Crystal; Symmetry; Method; Result; lab value
NdSBr; P21/c; r2SCAN+D4; mean atomic volume 28.3 Å3/atom; volume = 27.81 Å³/atom (diffraction)
tetragonal LaZn2Sn2; I4/mmm, no. 139; DFT-PBEsol; "mass per unit volume 7.39 g cm⁻³; total density of states (TDOS) at E_F 0.27 per eV per atom"; -